formula; symmetry; case; functional; remark; result; experiment
Sc2C3; I4/mmm; (112) surface; DFT (r2SCAN); -; vacuum work function 3.1 eV; -
potassium digermanate (K₂Ge₂O₅); P2₁/c; -; derived from HSE06, and from the study of self-trapping (r2SCAN, with the carrier's self-interaction removed), with any spin-orbit correction; -; theoretical bandgap with any SOC correction, minus the depth of the hole polaron level 2.74 eV; -
Ga₃Ti (111) surface; Pm3̄m; -; DFT (r2SCAN); -; vacuum work function 4.3 eV; -
Ca₁₀CO₂₇P₆; P1; -; hybrid DFT (HSE06); -; theoretical bandgap energy 7.1 eV; -
AuThH; Cmcm; -; DFT (r2SCAN); -; volume 18 Å3/atom; -
V₃SnPb₂CaTlO₁₂; P1̄; -; hybrid DFT (HSE06); -; ΔE_f -2.1 eV per atom; -
Ga₂Ir₃Nb; C2/m; -; DFT-PBEsol; -; magnetic moment per atom 0.0 μB/atom; -
thorium(IV) oxide (ThO₂); P6₃/mmc; (112̄0) face; r2SCAN+rVV10; -; surface formation energy 0.4 J m⁻²; -
Ba2LuScH2O4; I4/mmm; -; DFT (r2SCAN); -; "ρ_calc 6.34 g/cm³; energy relative to the most stable decomposition products 70 meV per atom; cohesive energy 5.51 eV per atom"; -
Zn5In4Ga4S17; I-4; Sb on S's site; r2SCAN+rVV10, against HSE06's band edges; -; "donor depth below E_c 1.77 eV; Sb acceptor level above the valence band maximum 1.85 eV; min(E_T − E_V, E_C − E_T) for the deepest defect level 1.13 eV"; -
HfSnS4; P2/c; -; HSE06+D3; -; magnetic moment per atom 0.0 μB/atom; -
NaLi2VSi4O12; P-1; -; DFT (r2SCAN); -; ΔE_f -2.8 eV per atom; -
Li2AgGaSiS5; P21; P on S's site; the study of a defect (r2SCAN, against HSE06's band edges, with one trapped carrier's self-interaction removed); -; ΔH_f of the defect at E_F = E_VBM + E_g/2 in its most favorable growth limit 1.17 eV; -
MoFe₂O₆; P4₂/mnm; -; r2SCAN+U; -; bulk modulus B 206 GPa; -
Hf₂Si₂AsTe; Pmma; -; DFT (r2SCAN); -; ΔE_f -0.7 eV per atom; -
CdS; C2/m; -; r2SCAN+rVV10; -; bulk modulus B 50 GPa; CdS (P63mc): bulk modulus = 62 GPa
Al₇Ga₈ZnPbAg₁₅Se₃₂; P4̄; -; HSEsol; -; "ρ_calc 5.49 g/cm³; energy relative to the most stable decomposition products 31 meV per atom"; -
Pt₈K₂P (140) surface; Amm2; -; DFT (r2SCAN); -; surface formation energy 1.2 J m⁻²; -
Mo3Pd25In4; P4mm; interstitial C; DFT (r2SCAN); -; "binding energy (BE) of one additional C atom -0.51 eV; effective volume of one added carbon atom 6.8 Å³; net cell magnetic moment change ΔM for one added C atom 0.00 μB"; -
ReCu₂Cl₆; P321; -; hybrid DFT (HSE06); -; "theoretical E_g^dir 2.42 eV; theoretical SOC-corrected band gap 2.20 eV"; -
ScFeCo; Imma; (103) surface; DFT (r2SCAN); -; vacuum work function 3.8 eV; -
ordered In₀.₂₅Al₀.₇₅N; I4̄2m; -; DFT (r2SCAN); -; magnetic moment per atom 0.0 μB/atom; -
silicon(IV) oxide (SiO₂); Ibam; Cu interstitial defect; r2SCAN, against HSE06's band edges; -; "donor depth below E_c 1.79 eV; min(E_T − E_V, E_C − E_T) for the deepest defect level 1.79 eV; acceptor ionisation energy (E_A − E_V) 5.83 eV"; -
ordered GaTe₀.₅Se₀.₅; R3m; -; the study of doping limits (r2SCAN+rVV10, against HSE06's band edges); -; p-type pinning energy relative to the VBM -0.87 eV; -
PbCdTeO6; P321; -; hybrid DFT (HSE06); -; theoretical E_g^dir 1.65 eV; -
CuCsF₄; Cmc2₁; -; hybrid DFT (HSE06); -; theoretical bandgap energy 4.0 eV; -
Hg3Cd8MoAsTe8Se3; P1; (101) surface; r2SCAN+rVV10; -; surface formation energy 0.3 J m⁻²; -
Ga₄CuLi₃Si₈O₂₄; P1; -; DFT (r2SCAN); -; bulk modulus B 115 GPa; -
RuP₄O₁₁; P2₁/c; -; r2SCAN+rVV10; -; magnetic moment per atom 0.0 μB/atom; -
NiIn3V4O16; P-1; -; r2SCAN+U; the magnetic order is undecided; "maximum magnetic moment on an individual atom 1.05 μB; μ_0M_s 0.04 T; energy of the lowest non-ferromagnetic order relative to the ferromagnetic state -1 meV per magnetic atom"; -
Zn₅O₄F₂; Pmn2₁; -; DFT (r2SCAN); -; "ρ_calc 5.58 g/cm³; energy relative to the most stable decomposition products 17 meV per atom; cohesive energy 3.74 eV per atom"; -
β-FeB; Pnma; (210) surface; DFT (r2SCAN); on (210), next to B and Fe; r2SCAN final-state (FS) energy of NH₃ split into neighbouring adsorbates -1.33 eV; -